DFT results

rock-salt GaN, (110)-plane biaxial strain: -1.5%; GFN1-xTB (tight binding); volume 10.8 Å³ per atom [lab value: unstrained GaN (P63mc): volume 11.52 Å³/atom (diffraction)]
MgPb4Se5 (R-3m); DFT-HSE06; volume 27.5 Å³ per atom
CoPt4Ge3 (I4/mmm), at the lattice parameters of CoPt4Cu3; DFT-HSE06; net moment 0.00 μB per atom
Hg3Bi2S2Cl8 (C2/m), (100)-plane biaxial strain: -0.8%; r2SCAN+D3(BJ) (remark: doubtful); mean electron mass 1.52 electron masses
ZnH12TeO9 (R3), pressure: 3 GPa; DSH; computed band gap 7.68 eV
Ti6TeS (Amm2), Amm2 order with 0% unlike pairs; PET-OMat-S (machine-learned potential); volume 16.9 Å³ per atom
ZrNi2Si2 (I4/mmm), strained +6.75% in shear between [100] and [001]; r2SCAN+rVV10; density of states within about 0.2 eV of the Fermi level 0.541 states/eV per atom; energy relative to the unstrained cell 20.66 meV/atom; shear stress 7.277 GPa
CuMoO4 (Cmcm); DFT-HSE06; net moment 0.17 μB per atom
YbNiIn2 (Cmcm); DFT-HSE06; computed band gap 0.00 eV
Lu2FeGaC (P4/mmm); PET-OMat-S (machine-learned potential); bulk modulus 111 GPa
C5H8F4N2O (C2/c), pressure: 1 GPa; HSE06+D3(BJ); computed band gap 6.39 eV
Ba2CuP2 (Cmc21), strained +1.5% in shear between [100] and [001]; DFT-PBEsol; density of states within about 0.2 eV of the Fermi level 0.618 states/eV per atom; energy relative to the unstrained cell 0.343 meV/atom; shear stress 0.255 GPa
ordered Cs0.5Rb1.5PBr5 (Pmm2), pressure: 0.5 GPa; DFT-PBEsol (remark: doubtful); mean electron mass 0.59 electron masses
Pt3ZrO (Pm-3m), at the lattice parameters of Ti3ZrO; DFT-PBEsol; bulk modulus 249 GPa
Co3PdPt2 (Amm2), at the lattice parameters of Co3PdNi2; DFT-HSE06; density of states within about 0.2 eV of the Fermi level 0.400 states/eV per atom; spin polarisation near the Fermi level -53.19 %; largest spin moment on one atom 2.178 μB
Ga3NBi2 (P4/mmm); DFT-HSE06; volume 20.5 Å³ per atom
CrIr2Te4 (C2/m); DFT-HSE06; net moment 0.59 μB per atom
Cs5AuCl4 (C2/m); DFT-PBEsol; energy of formation -1.63 eV per atom
CdO (P63mc), pressure: 8 GPa; DFT-HSE06; volume 15.5 Å³ per atom [lab value: CdO (Fm-3m) at ambient pressure: volume 12.94 Å³/atom (diffraction)]
ErAlB2O6 (R-3); r2SCANh; volume 9.6 Å³ per atom
Kr (Fm-3m); DFT (LDA); Poisson's ratio (Hill average) 0.297
K2TaI6 (Fm-3m); MACE-MPA-0 (machine-learned potential); energy of formation -1.05 eV per atom
MoCo2Pt (I4/mmm); TASK (remark: doubtful); net moment 0.47 μB per atom
Zr2CoPtCu2Sn2 (P-4m2); DFT-r2SCAN; bulk modulus 156 GPa
Ir4Mn (C2/m), pressure: 2 GPa; PET-OMat-S (machine-learned potential); volume 14.0 Å³ per atom
Zr3GeN (Cmcm); DFT-PBEsol; elastic Debye temperature 473.8 K
Pd3In4 (C2/m); DFT (LDA); density of states within about 0.2 eV of the Fermi level 0.403 states/eV per atom
Co3Ni5 (I-4m2); MACE-MPA-0 (machine-learned potential) (remark: without LO-TO splitting); top optical phonon 261 cm⁻¹
Fe2NiPb (P4/mmm); WC; volume 14.2 Å³ per atom
Nb11Mo (Cmmm); vdW-DF3-opt2; density of states within about 0.4 eV of the Fermi level 1.304 states/eV per atom
LuB2C2 (P4/mbm), strained +4.5% in shear between [110] and [001]; PET-MAD-S 1.6 (machine-learned potential); energy relative to the unstrained cell 4.103 meV/atom; shear stress 3.012 GPa
TiRu6Si5 (Cmmm), +1% strain applied along the [010] axis; DFT-HSE06; density of states within about 0.4 eV of the Fermi level 0.089 states/eV per atom; energy relative to the unstrained cell 1.134 meV/atom; uniaxial stress, positive in tension 2.887 GPa